DFT results

Within the Bethe-Salpeter equation (on r2SCAN's bands), rock-salt LiF is found to have an E_b^BSE (lowest singlet exciton) of 2.361 eV, an energy offset ΔE of the lowest optically bright exciton from the lowest singlet state of 0.000 meV, an E(first non-dark singlet) − E(S_1) of 0.000 meV, a total oscillator strength f_tot of the first bright exciton of 31.49 per nm³, an oscillator strength of the first bright exciton along its strongest polarization direction of 31.5 per nm³ and an exciton singlet–triplet splitting of 407.2 meV. In experiments on LiF (Fm-3m), the exciton binding is 1.6 eV (an estimate from experimental data aided by calculation).